Computed values

1. AlLi₂PTe (P4/mmm, #123): GGA-PBEsol density 3.459 g/cm³, mean distance to the nearest neighbour 2.527 Å, lattice constant a 3.558 Å, lattice constant c 7.563 Å, mean distance from the Al site to its 4 nearest neighbours 2.516 Å
2. PbZrO₃ (lead zirconium oxide) (P4mm, #99): GGA-PBE density 7.684 g/cm³, mean distance to the nearest neighbour 2.146 Å, lattice constant a 4.161 Å, lattice constant c 4.324 Å, shortest distance from Pb to another atom 2.570 Å [experimental value: PbZrO3 (Pbam): density = 8.3 g/cm³]
3. LaFeO3 (Imma), at 3 GPa: GGA-PBEsol density 7.331 g/cm³, mean distance to the nearest neighbour 2.019 Å, shortest distance from Fe to another atom 1.917 Å [experimental value: LaFeO3 (perovskite, Pnma) at ambient pressure: density = 6.631 g/cm³ (from unit-cell volume)]
4. HfSi2O6 (C222): LDA density 3.639 g/cm³, mean distance to the nearest neighbour 1.653 Å, lattice constant a 5.171 Å, lattice constant b 9.783 Å, lattice constant c 5.966 Å, mean distance from the Hf site to its 4 nearest neighbours 1.920 Å
5. Pt₂Ge (platinum germanide) (P6₃/mmc, #194): GGA-PBE density 16.03 g/cm³, mean distance to the nearest neighbour 2.595 Å, lattice constant a 4.238 Å, lattice constant c 6.165 Å, mean distance from the Pt site to its first shell of neighbours 2.836 Å
6. Cs4BiNbBr12 (R-3m): GGA-PBE density 3.968 g/cm³, mean distance to the nearest neighbour 2.935 Å, lattice constant a 8.099 Å, lattice constant c 39.61 Å, mean distance from the Br site to its first shell of neighbours 2.719 Å
7. K₂RhF₆ (potassium rhodium fluoride) (P3̄m1, #164): r²SCAN density 3.757 g/cm³, mean distance to the nearest neighbour 2.116 Å, lattice constant a 5.716 Å, lattice constant c 4.610 Å, mean distance from the Rh site to its 6 nearest neighbours 1.919 Å [experimental value: a = 5.74, c = 4.65 Å]
8. Pb2Si4CGe5 (P3m1): GGA-PBE density 5.439 g/cm³, mean distance to the nearest neighbour 2.380 Å, lattice constant a 3.777 Å, lattice constant c 22.29 Å, mean distance from the Pb site to its 4 nearest neighbours 2.953 Å
9. Li₆CdCl₈ (lithium cadmium chloride) (Fm3̄m, #225): LDA density 2.855 g/cm³, mean distance to the nearest neighbour 2.519 Å, lattice constant a 10.06 Å, mean distance from the Cd site to its 6 nearest neighbours 2.565 Å
10. CaMgSn₂ intermetallic (P4/mmm, #123): GGA-PBE density 4.835 g/cm³, mean distance to the nearest neighbour 3.286 Å, lattice constant a 4.811 Å, lattice constant c 4.478 Å, mean distance from the Mg site to its 12 nearest neighbours 3.325 Å
11. Hf₃TiO₈ (hafnium titanium oxide) (P4̄m2, #115): LDA density 9.563 g/cm³, mean distance to the nearest neighbour 2.012 Å, lattice constant a 3.491 Å, lattice constant c 10.13 Å, mean distance from the Ti site to its 8 nearest neighbours 2.130 Å
12. Pb5S4Se (I-4m2): GGA-PBEsol density 5.772 g/cm³, mean distance to the nearest neighbour 2.843 Å, lattice constant a 4.668 Å, lattice constant c 32.83 Å, mean distance from the Pb site to its 4 nearest neighbours 2.854 Å
13. AsCa₄O₃Rb (P6̄m2, #187): r²SCAN density 2.779 g/cm³, mean distance to the nearest neighbour 2.387 Å, lattice constant a 7.408 Å, lattice constant c 4.636 Å, mean distance from the Rb site to its 12 nearest neighbours 3.179 Å
14. GaIn₅N₆ (gallium indium nitride) (P3m1, #156): GGA-PBEsol density 6.798 g/cm³, mean distance to the nearest neighbour 2.100 Å, lattice constant a 3.479 Å, lattice constant c 16.96 Å, mean distance from the In site to its 4 nearest neighbours 2.145 Å
15. CaTaFe₄ intermetallic (F4̄3m, #216), (001) biaxial strain, ε = +2%: GGA-PBEsol density 8.885 g/cm³, mean distance to the nearest neighbour 2.546 Å, shortest distance from Fe to its first shell of neighbours 2.412 Å, longest distance from Fe to its first shell of neighbours 2.489 Å, strain normal to the (001) plane -2.225 %
16. Al₄O₅ (aluminum oxide) (Cmcm, #63): GGA-PBE density 3.499 g/cm³, mean distance to the nearest neighbour 1.878 Å, lattice constant a 2.806 Å, lattice constant b 10.28 Å, lattice constant c 12.37 Å, mean distance from the Al site to its first shell of neighbours 2.067 Å
17. AlSb (aluminum antimonide) (P6₃/mmc, #194): GGA-PBEsol density 5.341 g/cm³, mean distance to the nearest neighbour 2.849 Å, lattice constant a 4.061 Å, lattice constant c 6.474 Å, shortest distance from Al to another atom 2.849 Å [experimental value: AlSb (F-43m): density = 4.26 g/cm³ (300 K)]
18. LaCrO₃ (lanthanum chromium oxide) (Pm3̄m, #221): GGA-PBEsol (remark: not the ground state) density 6.955 g/cm³, mean distance to the nearest neighbour 2.084 Å, lattice constant a 3.849 Å, mean distance from the Cr site to its 6 nearest neighbours 1.925 Å [experimental value: a = 3.9 Å (diffraction); LaCrO3 (perovskite, Pnma): density = 6.74 g/cm³]
19. BiNbN2Cl2 (Cmmm): GGA-PBE density 5.764 g/cm³, mean distance to the nearest neighbour 2.260 Å, lattice constant a 7.203 Å, lattice constant b 10.02 Å, lattice constant c 3.201 Å, mean distance from the Nb site to its 4 nearest neighbours 2.055 Å
20. TiNbAl₂ intermetallic (Fm3̄m, #225): GGA-PBEsol density 5.027 g/cm³, mean distance to the nearest neighbour 2.754 Å, lattice constant a 6.361 Å, mean distance from the Al site to its 8 nearest neighbours 2.754 Å
21. siderite (CFeO₃) (R3̄c, #167): GGA-PBE (remark: not the ground state) density 3.891 g/cm³, mean distance to the nearest neighbour 1.469 Å, lattice constant a 4.721 Å, lattice constant c 15.37 Å, mean distance from the Fe site to its 6 nearest neighbours 2.151 Å [experimental value: density = 3.9 g/cm³ (siderite, specific gravity), a = 4.688, c = 15.372 Å (calcite structure, hexagonal setting, powder X-ray diffraction)]
22. AlCNi₃ (Pm3̄m, #221), +4.5% strain applied along the [110] axis: GGA-PBEsol density 6.778 g/cm³, mean distance to the nearest neighbour 2.011 Å, shortest distance from C to its first shell of neighbours 1.855 Å, longest distance from C to its first shell of neighbours 1.886 Å, mean transverse strain -1.556 %
23. ZrTiO₄ (zirconium titanium oxide) (I4̄m2, #119): GGA-PBE density 4.278 g/cm³, mean distance to the nearest neighbour 1.999 Å, lattice constant a 3.919 Å, lattice constant c 10.26 Å, mean distance from the Zr site to its 6 nearest neighbours 2.092 Å [experimental value: ZrTiO4 (orthorhombic, Pbcn): density = 5.15 g/cm³ (theoretical density from unit cell)]
24. C15 V₂Zr: GGA-PBEsol density 6.721 g/cm³, mean distance to the nearest neighbour 2.712 Å, lattice constant a 7.254 Å, mean distance from the V site to its 6 nearest neighbours 2.565 Å [experimental value: density = 6.4 g/cm³, a = 7.416 Å (MgCu2 type)]